Calculated properties

DD-PBE0 gives the point defect Ru_Mo in La2MoO6 (space group I4_1/acd) (site fraction 1/4) a calculated widest DOS gap near the Fermi level EF of 2.954 eV, a calculated occupied-unoccupied gap of 2.954 eV, a total spin moment ms of the cell of 2 μB and a max. atomic spin moment ms of 1.157 μB. Experiment gives La2MoO6 (I41/acd) an optical gap of 3.65 eV (at an unstated temperature, by reflection spectroscopy, on a powder). hybrid DFT (HSE06) gives a (0001) slab of Ca2Pd6Sn (space group P-3m1) (slab thickness = 11.9 Å) (remark: doubtful: it includes the strain energy of another functional's geometry) a surface energy σ of 0.8 J m⁻². DFT (PBEsol) predicts that a (0001)-oriented film of TiZn3 (roughly 8 Å in thickness, outermost Zn sites occupied by Cd) has a WF of 4.2 eV. hybrid DFT (HSE06) predicts that Ba substituting for Cs in CsCaBr3 (space group Cmcm) (1 in 6) has a calculated widest DOS gap near the Fermi level EF of 5.442 eV and a calculated occupied-unoccupied gap of 0.000 eV. DFT (PBEsol) predicts that RbSbF3Br (space group P-1) has a calculated widest DOS gap near the Fermi level EF of 3.674 eV and a calculated occupied-unoccupied gap of 3.674 eV. MACE-MPA-0 (machine-learned potential) predicts that La6Ru2Zn (space group C2/m) has a bulk modulus of 34 GPa. hybrid DFT (HSE06) gives a (11-20) slab of Sc2SbSe (space group R-3m) (slab thickness = 9.9 Å) a WF of 3.5 eV. DFT (PBEsol) predicts that Zr3RhPd2Al3 (space group P-62m) has a V/N of 17 Å3/atom. DFT (r2SCAN) gives the point defect Cd_Mg (next to 6 Mg, 4 Sr and 2 Zn) in SrMg4Zn (space group Pmma) (site fraction 1/16) an a of 8.388 Å, a b-axis lattice constant of 4.563 Å, a lattice parameter c of 7.918 Å, a ⟨dNN⟩ (dopant site, 12-fold coordination) of 3.302 Å and a lattice volume change on a per-atom basis of -1.005 %. hybrid DFT (HSE06) gives a neutral Al vacancy (14-fold site) in V2Al3 (space group C2/m) (30-atom cell) a mean density of states in a window of roughly ±0.4 eV centred on EF of 0.359 states/eV per atom. hybrid DFT (HSE06) predicts that the point defect V_Te (q = 0) (site 2 of 4) in MgZn3S2Te2 (space group P3m1) (48-atom cell, μi = μi(pure element)) (remark: doubtful: it includes the strain energy of another functional's geometry) has an E_f of 2.5 eV. r2SCAN+D3(BJ) predicts that a two-dimensional (2D) nanosheet of Sn4GeSe10 (space group C2/m) (1L) has an E_vac − E_VBM of 6.2 eV. DFT (LDA) predicts that the point defect In_Sn (site 2 of 2) in Zr2Sn3S10 (space group P-3m1) (site fraction 1/9) (remark: doubtful: it includes the strain energy of another functional's geometry) has a substitution energy of 0.7 eV. HSEsol+SOC predicts that a (110) slab of WIr2Ga (space group P4/mmm) (slab thickness = 8.0 Å) has a mean density of states in a window of roughly ±0.2 eV centred on EF of 0.460 states/eV per atom. BEEF-vdW predicts that AuAg4In (space group Cmmm) has a mean density of states in a window of roughly ±0.2 eV centred on EF of 0.285 states/eV per atom. DFT (r2SCAN) gives a (10-10) slab of Mn5Rh (space group P-62m) (slab thickness = 11.3 Å) a mean density of states in a window of roughly ±0.2 eV centred on EF of 1.204 states/eV per atom. r2SCAN+D3(BJ)-ATM gives a (010) slab of SrSiO3 (strontium metasilicate) (space group Pna2_1) (slab thickness = 22.5 Å) an electron affinity (EA) of 1.1 eV. DFT (PBEsol) predicts that NdAl2Ge2 (space group P-3m1) has a ΔEf of -0.5 eV/atom. mBEEF gives a (001) slab of CaNiSi2 (space group Cmcm) (slab thickness = 7.8 Å) a mean density of states in a window of roughly ±0.2 eV centred on EF of 0.476 states/eV per atom. GAM predicts that Ca3ZnIn4N4 (space group I4mm) (remark: doubtful) has a mean density of states in a window of roughly ±0.4 eV centred on EF of 0.175 states/eV per atom. r2SCAN+rVV10 gives a neutral Pb vacancy (site 3 of 4) in Pb8S4SeTe3 (space group P-1) (32-atom cell, from the pure elements) (remark: doubtful: it includes the strain energy of another functional's geometry) an E_f of 2.6 eV. SevenNet-l3i5 (machine-learned potential) gives a neutral Se vacancy (site 1 of 4) in KLaSiSe4 (space group P21) (28-atom cell, from the pure elements) an E_f of 2.0 eV. DFT (r2SCAN) predicts that BaMg2Si2 (space group I4/mmm) has an a of 4.654 Å, a lattice parameter c of 11.01 Å, a volumetric mass density of 3.371 g cm⁻³, an average nearest-neighbor distance ⟨dNN⟩ of 2.803 Å and a minimum nearest-neighbour distance of 2.471 Å. As measured, it has a = 4.65, c = 11.09 Å (ThCr2Si2 type). DFT (r2SCAN) gives a (100)-oriented film of Sr6MgAg (thickness ≈ 9 Å, indexed as {110} in the underlying tetragonal cell, In substituted for the outermost Mg) a WF of 2.7 eV. DFT (r2SCAN) predicts that a neutral S-on-Se antisite in ReSSe (space group I-4m2) (24-atom cell) has a mean outward displacement of first-shell atoms from the defect site of -0.028 Å and a displacement d_max of the most displaced host atom of 0.035 Å. EAM (force field) predicts that Co7Pt (space group Immm) has a V/N of 11 Å3/atom. DFT (r2SCAN) predicts that a (100) slab of MgAg2GeTe4 (space group I-42m) (slab thickness = 15.8 Å) has an E_vac − E_VBM of 5.7 eV. DFT (r2SCAN) predicts that a (100) slab of Co4Pt3 (space group I4/mmm) (slab thickness = 4.0 Å) has a mean density of states in a window of roughly ±0.2 eV centred on EF of 0.809 states/eV per atom, an electron spin polarization in an energy window around EF of -61.25 % and a max. atomic spin moment ms of 2.181 μB. TM predicts that a (100) slab of CaCu2GaGe (space group Imm2) (slab thickness = 12.0 Å) has a mean density of states in a window of roughly ±0.2 eV centred on EF of 0.358 states/eV per atom. DFT (r2SCAN) gives Ge7Si5C2 (space group R3m) a ΔEf of 0.4 eV/atom. DFT (PBEsol) gives Ag2CdSiS4 (space group I-42m) a conduction-band effective mass of 0.17 m₀. DFT (PBEsol) predicts that the point defect Gd_Cu (q = 0) in GdCu2O4 (space group I4_1/a) (supercell of 28 atoms) has a mean density of states in a window of roughly ±0.4 eV centred on EF of 0.354 states/eV per atom, an electron spin polarization in an energy window around EF of 16.43 %, a total spin moment ms of the cell of 36.92 μB and a max. atomic spin moment ms of 6.877 μB.